Relaxed structures from a DFT study of interstitial Pd in MgAl2O4 (Fd-3m)

They can include metastable forms and reference structures, such as a clean host or a free molecule. Learned potentials proposed many of the starting structures, and made any amorphous part.

A periodic cell (Al24Mg12O48Pd, charge +1, atomic moments summing to 1 μB), relaxed in r2SCAN with forces of up to 0.35 eV/Å left:
85
Lattice="-8.0847 -4.0424 4.0424 -4.0424 4.0424 8.0847 -4.0424 8.0847 -4.0424" pbc="T T T"
Al -4.067 6.083 -1.995
Al -2.066 4.06 -1.932
O -5.981 6.2 -1.876
O -9.998 3.909 -0.121
O -4.164 6.19 -0.102
Al -2.019 2.003 0.029
Al -8.078 4.021 0.01
Al -6.075 6.021 -0.017
O -5.97 8.002 0.027
O -3.928 1.887 0.098
O -6.178 4.144 0.107
O -7.98 5.936 0.108
Mg -7.256 9.276 0.881
Mg -7.097 0.945 0.973
Mg -11.098 5.031 1.027
O -3.932 0.104 1.921
O -10.233 1.915 1.941
O -2.145 1.897 1.928
O -7.981 4.155 1.911
O -6.191 5.977 1.891
Al -2.038 0.01 2.034
Al -4.09 2.015 1.953
Al -6.063 4.047 2.018
Al -8.103 6.041 2.018
O -8.209 -0.161 2.134
O -6.005 2.127 2.071
O -4.167 3.911 2.093
O -9.979 6.186 2.118
Mg -5.796 7.924 2.097
O -8.116 7.998 2.099
O -12.258 3.959 2.166
Mg -5.04 -1.025 3.032
Mg -9.071 3.02 3.031
O -4.248 2.14 3.815
O -5.965 3.929 3.914
O -8.206 6.205 3.93
Pd -5.164 6.781 3.95
O -10.007 7.989 3.91
O -8.181 -1.935 3.967
O -9.998 -0.12 3.971
Al -8.079 -0.018 4.049
Al -6.116 2.021 3.98
Al -4 3.945 4.009
Al -12.052 4.048 4.025
Al -10.082 6.052 4.045
O -6.164 0.101 4.128
O -7.978 1.888 4.136
O -10.173 4.14 4.149
O -11.963 5.945 4.149
Al -8.179 8.132 4.078
O -6.375 8.343 4.11
O -8.044 10.056 4.205
Mg -7.086 5.052 5.045
Mg -11.132 1.038 5.092
Mg -11.108 9.076 5.085
O -7.949 0.094 5.936
O -6.149 1.895 5.911
O -11.98 4.163 5.926
Al -6.062 -0.002 6.031
Al -8.059 2.005 6.046
O -3.897 4.049 5.976
O -10.178 5.937 5.963
O -8.009 8.208 5.991
Al -10.088 4 6.082
Al -12.056 6.059 6.072
Al -14.114 8.025 6.05
O -9.939 2.096 6.175
O -8.167 3.909 6.173
O -14.034 6.032 6.167
O -5.951 6.145 6.223
O -12.22 7.924 6.188
Mg -9.028 -1.063 7.037
Mg -5.106 3.033 7.082
Mg -9.094 7.056 7.102
O -8.133 2.101 7.972
O -9.963 3.876 7.987
O -12.262 6.153 7.982
Al -9.986 1.94 8.087
Al -8.07 4.022 8.08
Al -14.187 6.117 8.129
O -10.115 -0.051 8.228
O -11.739 1.629 8.23
O -6.175 4.148 8.22
O -10.145 1.837 10.035
Al -12.035 1.923 10.193

A periodic cell (Al24Mg12O48Pd), relaxed in r2SCAN with forces of up to 0.52 eV/Å left:
85
Lattice="-8.0847 -4.0424 4.0424 -4.0424 4.0424 8.0847 -4.0424 8.0847 -4.0424" pbc="T T T"
Al -3.986 6.155 -1.882
Al -6.066 8.112 -1.923
O -5.917 6.217 -1.828
O -9.789 4.06 -0.151
Al -7.981 4.062 -0.032
O -4.142 6.185 -0.006
O -6.007 7.987 0.037
Al -2.047 2.039 0.083
O -7.908 5.931 0.114
Al -6.048 6.093 0.072
O -3.965 1.938 0.163
O -6.11 4.165 0.158
Mg -11.237 4.794 0.911
Mg -7.049 0.995 1.051
Mg -7.137 9.145 1.166
O -7.935 4.125 1.944
O -3.944 0.118 1.97
O -2.166 1.946 1.975
O -6.181 5.93 1.995
Al -8.153 5.99 1.965
O -8.286 7.823 2.024
Al -10.186 7.929 1.968
O -8.227 -0.151 2.109
O -10.091 1.833 2.061
Al -4.05 2.026 2.076
Al -6.049 4.051 2.057
O -10.087 6.03 2.064
O -5.962 2.149 2.177
O -4.162 3.947 2.196
O -12.299 4.063 2.359
Mg -5.02 -1.055 3.082
Mg -9.069 3.046 3.083
Mg -5.07 7.101 3.066
Pd -8.817 10.106 3.273
O -8.23 -1.935 3.924
O -10.042 -0.152 3.928
O -8.297 6.155 3.853
O -10.126 7.828 3.869
Al -8.119 -0.034 4.031
Al -6.078 1.957 4.032
O -4.169 2.13 3.97
Al -10.186 5.993 3.998
Al -8.167 7.977 3.995
O -6.22 0.057 4.115
O -5.957 3.923 4.096
Al -3.993 4.046 4.068
O -6.254 8.24 4.142
O -7.992 1.876 4.162
Al -12.182 4.062 4.167
O -10.206 4.127 4.217
O -12.035 5.931 4.243
O -7.569 10.748 4.58
Mg -7.232 5.153 4.916
Mg -10.984 9.148 5.013
Mg -11.1 0.997 5.104
O -8.039 0.059 5.931
O -6.258 1.84 5.886
O -3.905 4.219 5.942
O -8.013 8.244 5.901
O -11.992 4.163 6.037
O -10.157 5.931 5.969
Al -8.116 1.958 6.075
Al -10.092 4.053 6.101
Al -12.076 6.093 6.103
O -12.113 7.988 6.144
Al -14.075 8.111 6.084
Al -6.09 8.085 6.063
O -9.972 2.15 6.191
O -8.049 3.923 6.196
O -6 6.062 6.155
O -13.974 6.217 6.232
Mg -5.802 3.874 6.369
Mg -9.069 -1.053 7.134
Mg -9.086 7.1 7.082
O -8.18 2.132 7.983
O -9.956 3.945 7.988
O -12.156 6.185 8.008
Al -10.077 2.026 8.104
O -10.185 0.119 8.209
O -11.991 1.936 8.188
Al -8.087 4.049 8.163
Al -14.031 6.151 8.166
O -6.213 4.219 8.256
O -10.179 1.942 9.986
Al -12.073 2.04 10.106

A periodic cell (Al24Mg12O48Pd, charge +2, atomic moments summing to 1.9 μB), relaxed in r2SCAN with forces of up to 0.11 eV/Å left:
85
Lattice="-8.0847 -4.0424 4.0424 -4.0424 4.0424 8.0847 -4.0424 8.0847 -4.0424" pbc="T T T"
Al -4.101 6.154 -2.073
O -6.009 6.227 -1.93
O -4.257 6.233 -0.163
O -10.051 3.962 -0.129
O -6.008 8.03 -0.116
Al -1.988 1.996 -0.019
Al -8.148 4.064 -0.014
Pd -4.163 4.138 -0.024
Al -6.174 6.142 -0.005
O -3.93 1.935 0.102
O -8.056 5.983 0.112
O -6.269 4.228 0.152
Mg -7.092 1.071 0.954
Mg -11.143 5.079 0.99
Mg -7.119 9.103 1.035
O -3.947 0.143 1.913
O -10.277 1.937 1.879
O -2.159 2.04 1.892
O -8.056 4.172 1.94
O -6.263 5.974 1.947
Al -2.046 0.03 2.029
Al -6.168 4.053 2.027
Al -8.154 6.073 2.012
O -8.218 -0.084 2.09
Al -4.096 1.994 2.052
O -5.978 2.135 2.12
O -4.177 3.931 2.128
O -12.283 4 2.122
O -10.054 6.191 2.149
O -8.251 7.971 2.132
Mg -5.094 -0.99 3.013
Mg -9.179 3.018 3.042
Mg -5.087 7.074 3.006
O -8.216 -1.884 3.881
O -10.017 -0.097 3.897
O -4.171 2.133 3.931
O -5.935 3.895 3.886
O -10.061 7.988 3.911
Al -8.078 0.033 3.988
Al -6.082 2.011 4.024
Al -10.18 6.056 4.035
Al -8.136 8.14 3.987
O -7.989 1.944 4.144
Al -12.163 4.039 4.067
Al -4.072 4.048 4.055
O -8.26 6.205 4.063
O -6.221 8.222 4.11
O -8.027 10.025 4.125
O -6.216 0.113 4.163
O -10.26 4.156 4.155
O -12.033 5.917 4.2
Mg -6.985 4.989 4.908
Mg -11.133 9.103 5.073
Mg -10.406 0.454 5.756
O -8.138 0.138 5.927
O -6.215 1.926 5.945
O -3.958 4.176 5.923
O -8.001 8.222 5.911
O -12.07 4.158 5.968
O -10.295 5.942 5.95
Al -6.115 0.013 6.068
Al -8.079 2.104 6.055
Al -10.196 4.045 6.052
Al -12.16 6.08 6.09
O -14.085 6.213 6.145
O -6.068 6.206 6.146
O -12.295 7.998 6.15
O -9.962 2.22 6.186
O -8.199 4.1 6.174
Mg -8.521 6.352 6.326
Mg -5.087 3.06 7.057
Mg -9.024 -1.107 7.176
O -10.249 0.154 8.04
O -8.185 2.177 7.959
O -9.999 3.964 7.98
O -12.301 6.209 7.971
Al -10.117 2.091 8.096
Al -8.098 4.037 8.111
Al -14.195 6.101 8.056
O -12.056 1.926 8.185
O -6.184 4.188 8.2
O -10.233 1.919 9.96
Al -14.13 4.106 10.023
Al -10.132 0.022 10.105
Al -12.141 2.049 10.067

A periodic cell (Al24Mg12O48Pd), relaxed in r2SCAN with forces of up to 0.43 eV/Å left:
85
Lattice="-8.0847 -4.0424 4.0424 -4.0424 4.0424 8.0847 -4.0424 8.0847 -4.0424" pbc="T T T"
Al -4.091 6.112 -2.173
O -5.977 6.21 -1.93
O -10.007 3.949 -0.19
Pd -3.07 5.074 -0.129
O -6.057 8.087 -0.125
Al -2 1.969 0.009
Al -8.115 4.042 -0.013
Al -6.169 6.111 0.011
O -4.43 6.419 0.017
O -3.924 1.921 0.141
O -6.232 4.173 0.109
O -8.041 5.952 0.099
Mg -7.128 1.048 0.998
Mg -11.09 5.008 0.993
Mg -7.145 9.129 1.026
O -10.213 1.979 1.699
O -3.959 0.134 1.932
O -8.05 4.123 1.904
O -6.277 5.942 1.925
O -2.156 1.973 1.984
Al -6.119 4.052 2.019
Al -8.147 6.032 2.014
O -8.246 -0.088 2.126
Al -2.053 0.033 2.062
Al -4.11 2.014 2.051
O -6.012 2.128 2.147
O -12.258 3.965 2.129
O -10.046 6.165 2.133
O -8.253 7.962 2.084
O -4.232 3.902 2.22
Mg -5.029 7.02 2.926
Mg -5.082 -1.001 3.025
Mg -9.185 2.954 3.051
O -8.13 -1.985 3.881
O -8.219 6.176 3.893
O -10.029 7.972 3.903
Al -8.11 8.09 3.936
Al -8.04 -0.034 4.043
O -4.238 2.134 3.971
O -6.034 3.941 3.966
O -6.177 8.193 4.009
O -8.005 10.023 4.023
Al -6.123 2.032 4.054
Al -4.152 4.045 4.076
Al -12.147 4.091 4.088
Al -10.072 6.059 4.072
O -9.787 -0.324 4.194
O -6.202 0.096 4.169
O -7.995 1.888 4.181
O -10.204 4.162 4.185
O -11.944 5.931 4.224
Mg -11.098 9.106 5.045
Mg -7.129 5.1 5.052
O -8.041 8.187 5.748
O -3.937 4.156 5.917
Al -6.095 8.11 5.881
O -8.03 0.113 6.028
Mg -10.472 0.354 5.98
O -6.204 1.906 5.966
O -11.991 4.207 6.006
O -10.157 5.989 5.989
Al -6.105 -0.01 6.077
Al -8.075 2.064 6.101
Al -10.1 4.065 6.087
Al -12.073 6.085 6.09
O -14.032 6.208 6.092
O -12.243 7.991 6.127
O -8.177 3.961 6.207
O -5.983 6.214 6.173
O -9.952 2.185 6.276
Mg -5.1 3.077 7.035
Mg -9.024 7.177 7.111
Mg -8.968 -1.153 7.19
O -12.249 6.199 7.934
O -8.178 2.178 8.025
O -9.997 3.983 8.023
Al -14.163 6.082 7.964
O -10.229 0.12 8.063
Al -10.1 2.109 8.127
Al -8.098 4.078 8.111
O -12.035 1.922 8.2
O -6.171 4.17 8.226
O -10.221 1.913 9.966
Al -10.1 0.015 10.062
Al -12.145 2.032 10.093

A periodic cell (Al24Mg12O48Pd, charge +1, atomic moments summing to 1 μB), relaxed in r2SCAN:
85
Lattice="-8.0847 -4.0424 4.0424 -4.0424 4.0424 8.0847 -4.0424 8.0847 -4.0424" pbc="T T T"
Al -6.022 7.996 -1.996
Al -4.001 5.993 -1.938
O -5.915 6.096 -1.865
O -9.957 3.853 -0.098
O -4.112 6.101 -0.06
O -5.885 7.873 -0.104
Al -8.051 3.989 0.022
Al -6.031 5.989 0.028
Al -2.036 1.977 0.1
O -7.95 5.9 0.129
O -3.952 1.864 0.197
O -6.152 4.1 0.165
Mg -6.939 8.989 0.939
Mg -11.135 4.953 0.989
Mg -7.071 0.95 1.066
O -7.965 4.118 1.949
O -3.937 0.057 1.992
O -10.157 1.805 1.982
O -2.138 1.851 1.993
O -6.172 5.909 1.954
Al -8.105 6.029 1.994
Al -10.165 8.016 2.02
Al -4.046 1.965 2.086
Al -6.07 4.009 2.06
O -10.023 6.126 2.099
O -8.203 7.951 2.106
O -8.217 -0.195 2.151
O -5.968 2.103 2.187
O -12.192 3.863 2.177
O -4.166 3.891 2.193
Pd -8.28 10.258 2.436
Mg -9.102 2.993 3.037
Mg -5.013 7.033 3.033
Mg -5.05 -1.07 3.091
O -8.264 6.192 3.861
O -10.007 7.949 3.914
O -8.212 -1.968 3.961
O -10.023 -0.207 3.956
Al -6.14 1.946 4.036
O -4.171 2.093 4.004
Al -10.134 6.034 4.02
Al -8.119 -0.07 4.066
O -8.049 1.83 4.139
O -5.975 3.899 4.074
Al -12.076 3.979 4.067
Al -4.016 4.029 4.052
Al -8.087 8.03 4.103
O -6.211 0.054 4.159
O -10.167 4.12 4.18
O -11.991 5.897 4.169
O -6.149 8.082 4.189
O -7.854 9.875 4.354
Mg -7.224 5.156 4.927
Mg -11.101 0.939 5.096
Mg -11.079 9.089 5.052
O -6.357 1.859 5.9
O -8.034 0.035 5.965
O -11.969 4.105 5.971
O -3.922 4.198 5.963
O -10.168 5.913 5.959
O -7.952 8.066 6.009
Al -8.168 1.929 6.071
Al -10.083 4.018 6.086
Al -12.061 6.02 6.086
Al -14.075 8.04 6.089
Al -6.07 8.003 6.099
O -10.003 2.111 6.198
O -8.088 3.913 6.204
O -5.973 5.973 6.212
O -13.91 6.095 6.166
O -12.176 7.941 6.196
Mg -5.918 3.785 6.437
Mg -9.087 -1.077 7.127
Mg -9.098 7.012 7.14
O -8.213 2.095 7.998
O -9.983 3.907 7.998
O -12.183 6.121 8.013
Al -10.097 1.986 8.123
O -10.204 0.064 8.228
O -11.993 1.882 8.216
Al -8.119 3.999 8.19
Al -14.071 5.976 8.153
O -6.212 4.119 8.278
O -10.19 1.873 10.028
Al -12.088 2.002 10.142

A periodic cell (Al24Mg12O48Pd, charge +1, atomic moments summing to 1 μB), relaxed in r2SCAN with forces of up to 0.22 eV/Å left:
85
Lattice="-8.0847 -4.0424 4.0424 -4.0424 4.0424 8.0847 -4.0424 8.0847 -4.0424" pbc="T T T"
Al -2.065 4.02 -1.993
Al -6.092 8.087 -1.979
Al -4.074 6.029 -1.949
O -5.986 6.153 -1.917
O -4.216 6.13 -0.081
O -6.019 7.922 -0.092
Al -2.021 2.029 0.014
O -10.116 3.864 -0.045
Al -6.13 6.002 0.019
O -3.928 1.934 0.096
Al -8.143 3.923 0.155
O -6.219 4.099 0.18
O -8.036 5.874 0.157
Mg -7.121 9.04 1.021
Mg -7.067 0.97 1.07
Mg -11.178 5.03 1.057
O -3.946 0.13 1.894
O -10.299 1.882 1.938
O -2.127 1.899 1.912
O -6.224 5.912 1.945
Al -4.044 2.024 2.033
O -8.01 4.098 1.991
Al -10.121 8.013 2.006
O -4.156 3.921 2.145
Al -6.077 4.019 2.06
Al -8.132 6.011 2.053
O -8.223 7.916 2.138
O -8.23 -0.113 2.157
O -5.945 2.116 2.155
O -12.286 3.899 2.166
O -10.049 6.132 2.153
Mg -5.124 7.056 3.044
Mg -5.035 -1.019 3.053
Mg -9.155 2.987 3.067
O -8.21 -1.928 3.939
O -10.008 -0.112 3.95
O -8.248 6.125 3.949
O -10.008 7.933 3.911
Al -6.044 2.01 4.05
O -4.145 2.134 3.959
O -5.939 3.914 3.974
Al -4.031 4.058 4.012
Al -8.095 -0.01 4.053
Al -12.187 4.005 4.067
Al -10.178 6.044 4.076
Al -8.109 7.986 4.057
O -6.167 0.112 4.173
O -7.951 1.911 4.155
O -10.286 4.118 4.153
O -12.087 5.911 4.206
O -6.254 8.159 4.179
Mg -10.202 9.83 4.203
O -8.151 9.974 4.157
Mg -7.086 5.058 5.037
Mg -11.147 0.996 5.061
Pd -12.045 9.174 5.343
O -3.886 4.226 5.881
O -7.979 0.124 5.951
Al -8.118 2.052 5.997
Al -10.136 4.03 6.043
O -12.068 4.088 5.972
O -10.274 5.899 5.976
O -8.019 8.165 5.968
O -6.147 1.915 6.063
O -8.236 3.971 6.109
Al -12.183 5.931 6.147
Al -14.207 8.003 6.135
O -10.012 2.126 6.158
O -14.148 6.103 6.23
O -5.957 6.148 6.186
O -12.3 7.684 6.483
Mg -4.927 3.209 6.93
Mg -9.08 -1.007 7.096
Mg -9.186 7.073 7.064
O -8.132 2.314 7.826
O -10.019 3.947 7.96
Al -8.124 4.134 8.034
Al -10.174 2.066 8.051
Al -14.212 6.007 8.13
O -12.34 6.026 8.112
O -10.197 0.134 8.204
O -12.039 1.933 8.173
O -6.159 4.071 8.189
O -10.25 1.96 9.995
Al -12.134 2.061 10.096

A periodic cell (Al24Mg12O48Pd, charge +1, atomic moments summing to 1 μB), relaxed in r2SCAN with forces of up to 0.18 eV/Å left:
85
Lattice="-8.0847 -4.0424 4.0424 -4.0424 4.0424 8.0847 -4.0424 8.0847 -4.0424" pbc="T T T"
Al -4.122 6.089 -2.007
O -6.015 6.21 -1.892
O -4.186 6.247 -0.11
O -6.019 8.022 -0.08
Al -2.079 2.046 -0.011
O -10.022 3.963 -0.046
Al -8.054 4.111 -0.001
Al -6.088 6.12 0.013
O -3.983 1.915 0.113
O -6.143 4.219 0.096
O -7.995 5.993 0.137
Mg -6.955 0.902 0.855
Mg -11.269 5.166 0.947
Mg -7.112 9.131 1.054
O -3.98 0.134 1.904
O -10.261 1.83 1.908
O -2.176 1.945 1.901
O -7.82 4.199 1.878
O -6.16 6.016 1.92
Al -2.089 0.036 2.035
Al -4.068 2.036 2.015
Al -5.998 4.123 2.015
Al -8.072 6.113 2.047
O -8.211 0.038 2.116
O -6.074 2.134 2.13
O -4.153 3.942 2.12
O -12.375 4.006 2.121
O -10.038 6.198 2.162
O -8.23 8.004 2.162
Mg -8.261 2.261 2.351
Pd -9.943 3.862 2.425
Mg -5.068 -0.99 3.048
Mg -5.085 7.09 3.081
O -8.255 -1.844 3.866
O -10.038 -0.104 3.915
O -4.176 2.136 3.921
O -5.938 3.944 3.933
O -8.246 6.193 3.95
O -10.033 7.999 3.964
Al -8.111 0.01 4.081
Al -6.048 2.024 4.099
Al -12.223 4.105 4.113
Al -4.054 4.052 4.057
Al -10.16 6.131 4.141
Al -8.132 8.106 4.063
O -6.186 0.107 4.178
O -7.958 1.897 4.184
O -12.083 6.011 4.213
O -6.229 8.203 4.159
O -8.02 10.028 4.176
O -10.353 4.259 4.346
Mg -11.128 1.062 5.013
Mg -7.122 5.032 5.02
Mg -11.148 9.102 5.088
O -8 0.102 5.966
O -6.183 1.916 5.976
O -3.953 4.165 5.976
O -8.036 8.213 5.958
Al -6.093 0.02 6.091
Al -8.111 2.032 6.058
Al -10.126 4.031 6.106
O -12.079 4.205 6.063
O -10.275 5.996 6.061
Al -12.162 6.087 6.113
O -5.981 6.194 6.137
Al -6.144 8.057 6.061
O -10.013 2.111 6.183
O -8.204 3.931 6.176
O -14.063 6.202 6.232
O -12.269 7.989 6.23
Mg -9.14 -0.997 7.083
Mg -5.093 3.055 7.092
Mg -9.107 7.108 7.094
O -9.947 3.858 7.947
O -8.19 2.108 7.974
Al -10.094 1.985 8.081
Al -8.074 4.025 8.067
Al -14.217 6.06 8.087
O -12.267 6.211 8.141
O -10.24 0.107 8.23
O -12.019 1.93 8.208
O -6.206 4.186 8.19
O -10.238 1.931 10.013
Al -10.136 0.023 10.138
Al -12.154 2.04 10.084

A periodic cell (Al24Mg12O48Pd), relaxed in r2SCAN with forces of up to 0.44 eV/Å left:
85
Lattice="-8.0847 -4.0424 4.0424 -4.0424 4.0424 8.0847 -4.0424 8.0847 -4.0424" pbc="T T T"
Al -4.091 6.054 -2.054
O -5.994 6.087 -2.014
O -4.239 6.18 -0.197
O -6.116 7.812 -0.218
Al -6.112 6 -0.099
Al -2.02 1.988 -0.012
O -9.984 3.991 0.013
Al -8.088 4.034 0.04
O -3.957 1.895 0.055
O -6.141 4.115 0.104
O -7.949 5.895 0.1
Mg -6.81 9.212 0.915
Mg -7.04 0.997 1.027
Mg -11.131 5.133 1.129
O -3.973 0.089 1.85
O -2.195 1.886 1.853
O -7.905 4.158 1.939
O -6.095 5.923 1.881
Al -2.06 -0.046 1.98
O -10.218 1.921 1.995
Al -4.05 1.972 1.994
Al -6.019 4.045 2.003
Al -7.958 6.098 1.986
Al -9.909 8.143 1.976
Al -10.095 0.023 2.066
O -5.906 2.155 2.115
O -12.296 3.91 2.11
O -4.003 3.942 2.123
O -9.791 6.228 2.06
O -8.009 8.028 2.093
O -8.185 -0.08 2.165
Mg -9.073 3.083 3.035
Mg -4.983 -1.028 3.056
Mg -5.076 7.045 3.091
Pd -12.044 6.786 3.222
O -8.177 -1.879 3.947
O -4.111 2.151 3.921
O -5.897 3.958 3.914
O -8.067 6.183 3.935
O -9.799 8.047 3.891
Al -8.007 0.029 4.013
Al -6.003 2.045 4.029
Al -9.917 6.094 4.011
Al -7.965 8.128 4.022
O -9.981 -0.096 4.059
O -6.096 0.146 4.125
O -7.918 1.959 4.123
Al -12.244 3.982 4.051
Al -4.038 4.057 4.113
O -10.276 4.198 4.116
O -6.114 8.222 4.218
O -7.939 10.01 4.205
O -12.778 5.589 4.546
Mg -11.237 1.153 4.915
Mg -11.165 8.961 4.957
Mg -7.006 5.043 5.081
O -7.903 0.207 5.855
O -6.11 1.957 5.933
O -10.283 5.96 5.882
Al -8.022 2.062 6.037
O -11.96 3.981 6.04
Al -10.139 4.027 6.043
O -3.943 4.19 6.005
O -7.936 8.183 5.982
O -8.231 3.936 6.117
Al -14.153 8.096 6.138
O -9.973 1.993 6.153
Al -12.212 6.018 6.169
O -5.94 6.209 6.207
O -12.258 7.947 6.227
Mg -9.903 -0.287 6.38
O -14.149 6.243 6.386
Mg -9.118 7.051 7.019
Mg -4.995 3.015 7.114
O -8.189 2.135 7.937
O -9.994 3.919 7.943
O -12.225 6.169 8.045
Al -10.102 2.037 8.134
Al -8.09 4.034 8.054
O -6.19 4.139 8.145
O -10.26 0.159 8.247
Al -14.15 6.123 8.191
O -12.021 1.931 8.25
O -10.201 1.938 10.034
Al -12.107 2.038 10.146

A periodic cell (Al52Mg26O104Pd), relaxed in r2SCAN:
183
Lattice="12.1271 4.0424 0 4.0424 0 12.1271 0 -12.1271 4.0424" pbc="T T T"
Al 6.06 2.006 0.004
Mg 9.073 0.971 1.005
O 1.897 -2.194 1.891
O 9.944 -2.118 1.946
O 4.119 0.093 1.911
O 12.216 0.064 1.886
Al 2 -4.125 1.984
Al 8.043 -2.024 2.035
Al 6.027 -0.01 2.042
Al 12.117 1.974 1.992
O 3.919 -4.211 2.098
O 6.133 -1.924 2.134
O 7.93 -0.116 2.138
O 10.207 2.089 2.104
Mg 7.084 -5.086 3.041
Mg 3.027 -1.078 3.008
Mg 11.111 -1.044 3.035
O 6.182 -8.213 3.928
O 3.92 -6.008 3.91
O 2.119 -4.218 3.895
O 7.925 -1.916 3.935
O 12.001 2.081 3.898
Al 8.094 -8.108 4.028
Al 2.001 -6.108 4.012
O 12.014 -5.953 3.994
O 10.161 -4.175 4.011
Al 4.038 -4.108 4.003
Al 6.027 -2.042 4.042
O 6.117 -0.115 3.957
Al 8.04 -0.011 4.044
Al 10.091 1.98 4.017
O 10.003 -8 4.138
Al 10.094 -6.079 4.056
O 5.949 -3.971 4.139
Al 12.08 -4.025 4.123
O 4.129 -2.219 4.117
O 1.889 0.036 4.116
O 9.967 0.079 4.135
O 8.188 1.885 4.134
O 4.153 -10.226 4.175
O 1.895 -7.986 4.191
O 8.191 -6.207 4.156
O 12.222 -2.116 4.2
Mg 5.053 -7.099 5.049
Mg 13.102 0.931 4.994
Mg 1.02 -11.144 5.056
Mg 9.036 -3.028 5.057
Mg 4.995 1.022 5.153
O 8.195 -8.013 5.941
O 4.153 -4.009 5.921
O 5.936 -2.183 5.95
O 8.161 0.1 5.948
O 9.991 1.884 5.928
O 5.938 -10.227 5.959
Al 10.102 -8.128 6.039
O 1.885 -6.188 5.985
O 9.988 -6.219 5.957
Al 6.067 -4.083 6.044
O 12.224 -3.922 6.014
Al 4.015 -2.142 6.024
Al 12.086 -1.997 6.047
Al 10.063 -0.01 6.043
Al 8.094 2.018 6.043
Al 14.109 3.889 6.025
Al 4.038 -10.123 6.072
O 12.015 -8.242 6.143
Al 2.01 -8.081 6.08
Al 8.086 -6.1 6.054
O 2.095 -2.056 6.149
O 3.895 -0.307 6.094
O 2.11 -9.99 6.185
O 3.911 -8.198 6.193
O 6.181 -5.989 6.161
O 7.968 -4.184 6.172
O 10.161 -1.911 6.154
O 11.969 -0.106 6.161
Mg 7.079 -9.122 7.068
Mg 3.03 -5.078 7.063
Mg 11.086 -5.086 7.062
Mg 7.026 -1.011 7.066
O 10.214 -8.238 7.943
O 11.907 -1.861 7.913
O 14.173 3.738 7.945
Al 2.005 -10.181 8.042
O 3.916 -10.016 7.97
Al 12.108 -8.14 8.045
O 7.986 -5.973 7.96
O 6.173 -4.182 7.958
O 3.914 -2.034 7.969
O 10.151 -0.107 7.962
O 2.12 -8.208 8.091
Al 4.087 -8.098 8.074
Al 6.076 -6.083 8.065
Al 8.073 -4.068 8.076
Al 10.03 -2.011 8.053
Al 4.011 -0.181 8.064
Al 12.053 0 8.072
Al 14.107 1.902 8.07
O 5.976 -7.989 8.181
O 4.169 -6.174 8.166
O 12.211 -6.224 8.159
O 9.997 -3.935 8.186
O 8.153 -2.15 8.185
O 13.989 0.018 8.2
O 5.896 0.149 8.178
O 12.199 1.851 8.201
Mg 12.983 -2.92 8.929
Mg 9.132 -7.083 9.054
Mg 5.06 -3.102 9.107
Mg 9.078 1.005 9.124
O 13.954 -6.239 9.901
O 4.124 0.146 9.947
O 12.211 -8.043 9.959
O 4.177 -7.927 9.952
O 5.982 -6.162 9.961
O 8.19 -3.954 9.988
O 9.995 -2.152 9.974
O 12.21 0.057 9.993
O 14.028 1.844 9.991
Al 6.109 -8.082 10.103
Al 4.093 -6.065 10.09
Al 12.095 -6.133 10.079
Al 10.106 -4.046 10.088
Al 8.068 -2.05 10.105
Al 14.111 -0.058 10.1
Al 6.061 -0.003 10.114
Al 12.126 1.999 10.107
O 6.213 -9.976 10.234
O 8.051 -8.211 10.161
O 10.241 -5.942 10.185
O 3.891 -4.206 10.197
O 12.141 -4.161 10.194
O 14.229 -2.059 10.198
O 6.149 -1.927 10.199
O 7.979 -0.159 10.217
O 10.224 2.117 10.219
Mg 14.43 -4.239 10.4
Mg 11.112 -9.148 11.106
Mg 7.093 -5.099 11.125
Mg 11.074 -1.025 11.13
Mg 15.152 3.012 11.083
Pd 3.294 -10.17 11.346
O 8.029 -9.993 12.009
O 6.364 -8.067 11.955
O 3.912 -5.99 12.005
O 12.03 -5.964 11.996
O 10.246 -4.146 11.984
O 7.966 -1.95 12.011
O 6.158 -0.166 12.029
O 14.228 -0.158 11.994
O 12.015 2.104 12.011
Al 8.17 -8.065 12.081
Al 10.146 -6.067 12.131
Al 4.03 -4.091 12.116
Al 6.051 -2.063 12.119
Al 8.066 -0.022 12.128
Al 6.167 -10.036 12.183
O 10.049 -7.978 12.221
O 8.275 -6.159 12.218
O 5.937 -3.975 12.202
Al 12.117 -4.042 12.168
O 4.134 -2.177 12.205
Al 14.123 -2.017 12.188
O 9.97 0.098 12.247
O 13.989 -3.878 12.271
O 12.196 -2.123 12.256
O 4.538 -9.495 12.625
Mg 4.965 -7.31 13.051
Mg 13.234 -7.066 13.089
Mg 9.089 -3.07 13.131
O 8.239 -7.992 14.02
O 10.02 -6.186 14.032
Al 10.139 -8.092 14.141
Al 8.073 -6.111 14.118
O 12.215 -3.937 14.061
O 6.093 -10.293 14.183
O 12.053 -8.207 14.24
O 6.144 -6.037 14.213
Al 14.139 -4.039 14.197
Al 4.096 -10.038 14.252
O 14.275 -5.937 14.3
O 15.994 -4.029 14.448
Mg 7.12 -9.057 15.202
